DFT results

Formula, Symmetry, Case, Functional, Remark, Result, experiment
stishovite (SiO2), "P4_2/mnm, tetragonal", under uniaxial strain of -2% in the [110] direction, BKS (force field), -, strain energy per atom 6.354 meV per atom; stress along the uniaxial loading direction (positive for tension) -13.65 GPa, -
scandium indium nitride (ScInN2), "P-4m2, tetragonal", under uniaxial strain of +2.4% in the [001] direction, GGA-PBEsol, -, strain energy per atom 1.873 meV per atom; stress along the uniaxial loading direction (positive for tension) 1.848 GPa, -
rock-salt LiCl, -, -, LDA, -, V/N 15 Å³/atom, volume 17.00 Å³/atom (diffraction)
NaCl-type SnAs, -, P = 1.5 GPa, GGA-PBEsol, -, density of states N(E) averaged over approximately E_F ± 0.2 eV 0.313 states/eV per atom; average Fermi velocity 15.02 10⁵ m/s; polarization-averaged intraband plasma energy 9.031 eV; orientationally averaged ρλ figure of merit 9.128 10⁻¹⁶ Ω m², -
silver antimonide (Ag3Sb), "P-3m1, trigonal", -, CHGNet 0.3.0 (machine-learned potential), -, V/N 21 Å³/atom, Ag3Sb (Pmm2): volume 18.93 Å³/atom (diffraction)
zirconium vanadium carbide (ZrVC2), "R-3m, rhombohedral", -, PET-OMAD-S (machine-learned potential), -, formation energy per atom -0.7 eV/atom, -
zinc-blende BeSe, -, -0.75% (001) biaxial strain, GGA-PBEsol, -, Poisson's ratio ν_H in the Hill approximation 0.231; longitudinal sound speed in the polycrystalline material 5.976 km s⁻¹; shear sound speed (polycrystalline) 3.536 km s⁻¹; Debye temperature from elastic wave velocities 456.6 K, -
cubic ZnSe, -, P = 1 GPa, GGA-PBEsol, -, m_e* 0.09 m_0, ZnSe (F-43m) at ambient pressure: electron mass 0.17 m_e
indium gallium nitride (InGaN2), "R-3m, rhombohedral", using the ScGaN2 cell parameters, r²SCAN, doubtful, hole effective mass m_h* harmonically averaged over directions 0.599 m_0, -
vanadium zirconium nitride (VZr2N3), "I4/mmm, tetragonal", -, GGA-PBEsol, not the ground state, formation energy per atom -1.6 eV/atom, -
B1 NaCl, -, using the AgCl cell parameters, WC, -, calculated VBM–CBM gap 5.4 eV, "unstrained NaCl (cubic, Fm-3m): band gap 8.8 eV"
B2 ZrRu, Pm-3m, at 2 GPa, r²SCAN, -, λ_ep 0.159; electron mean free path λ (300 K) 35.44 nm, -
TiNbMoRu intermetallic, "F-43m, cubic", -, GGA-PBE, -, V/N 16 Å³/atom, -
Zr2CN, "P-3m1, trigonal", -, GGA-PBE, -, density of states N(E) averaged over approximately E_F ± 0.2 eV 0.331 states/eV per atom; average Fermi velocity 4.939 10⁵ m/s, -
Mg3Sb2, P-3m1, -, GW (G0W0@PBE), -, calculated smallest valence-to-conduction band gap at the same k-point 1.673 eV, -
magnesium oxide (MgO), "Fm-3m, cubic", -, HSE, -, calculated VBM–CBM gap 6.4 eV, "band gap 7.77 eV (rocksalt, 300 K)"
tungsten germanide (W2Ge3), "I4/mmm, tetragonal", -, PET-OMAD-S (machine-learned potential), -, C44 53.43 GPa; Poisson's ratio ν_H in the Hill approximation 0.319; longitudinal sound speed in the polycrystalline material 4.858 km s⁻¹; shear sound speed (polycrystalline) 2.506 km s⁻¹; Debye temperature from elastic wave velocities 338.9 K, -
magnesium scandium boride (MgSc3B8), "P6/mmm, hexagonal", -, GGA-PBEsol, -, formation energy per atom -0.7 eV/atom, -
NaCl-type SrS, -, -, GGA-PBEsol, -, compression modulus 53 GPa, bulk modulus 58 GPa (powder)
MgAu intermetallic, "P4/nmm, tetragonal", using the TiAu cell parameters, LDA, -, density of states N(E) averaged over approximately E_F ± 0.2 eV 0.308 states/eV per atom; average Fermi velocity 9.575 10⁵ m/s, -
GeSi3, "P3m1, trigonal", "(0001) in-plane biaxial strain of +1.6%, no out-of-plane cell relaxation", GGA-PBEsol, doubtful: the gap is so narrow that the bands may be inverted, hole effective mass m_h* harmonically averaged over directions 0.183 m_0, -
Ca4TeS3, "Pm-3m, cubic", -, SCAN, -, longitudinal sound speed in the polycrystalline material 5.835 km s⁻¹; shear sound speed (polycrystalline) 3.589 km s⁻¹; Debye temperature from elastic wave velocities 401.0 K, -
Au2SnIn intermetallic, "P3m1, trigonal", -, r²SCAN, -, V/N 24 Å³/atom, -
tin antimonide (SnSb), "Fm-3m, cubic", using the SnAs cell parameters, GGA-PBEsol, -, average Fermi velocity 15.71 10⁵ m/s; polarization-averaged intraband plasma energy 9.803 eV; orientationally averaged ρλ figure of merit 8.374 10⁻¹⁶ Ω m², -
fluorite-type SrCl2, "Fm-3m, cubic", under uniaxial strain of -3% in the [111] direction, GGA-PBEsol, without LO-TO splitting, ω_max(Γ) 186 cm^-1, -
TiRh3, Pm-3m, -, PET-OMat-S (machine-learned potential), -, V/N 14 Å³/atom, volume 13.96 Å³/atom (diffraction)
B3N2P, "I-4m2, tetragonal", -, PET-MAD-S 1.6 (machine-learned potential), -, V/N 8 Å³/atom, -
gallium scandium aluminum nitride (GaScAl2N4), "R-3m, rhombohedral", -, GGA-PBEsol, -, "average lattice thermal conductivity at room temperature 11.20 W/m·K; κ_lat ⊥ c at room temperature 13.44 W/m·K; c-axis κ_lat at room temperature 6.726 W/m·K; isotopically pure lattice thermal conductivity κ_pure at room temperature, averaged over x, y and z 11.24 W/m·K", -
hcp Mg, P63/mmc, +1.5% biaxial strain in the (10-10) plane, GGA-PBEsol, -, density of states N(E) averaged over approximately E_F ± 0.2 eV 0.424 states/eV per atom; polarization-averaged intraband plasma energy 7.799 eV; orientationally averaged ρλ figure of merit 9.387 10⁻¹⁶ Ω m²; mean in-plane normal stress in the tension-positive convention 0.528 GPa, -
CsRb3I4, Pm-3m, -, LDA, -, longitudinal sound speed in the polycrystalline material 2.386 km s⁻¹; shear sound speed (polycrystalline) 1.221 km s⁻¹; Debye temperature from elastic wave velocities 112.8 K, -
B2 ZnAu, "Pm-3m, cubic", -, MS2, -, V/N 15 Å³/atom, volume 15.58 Å³/atom (diffraction)
rubidium nitride (RbN3), "P4/mmm, tetragonal", +3% (100) biaxial strain, r2SCAN+D3(BJ), -, calculated VBM–CBM gap 4.1 eV, -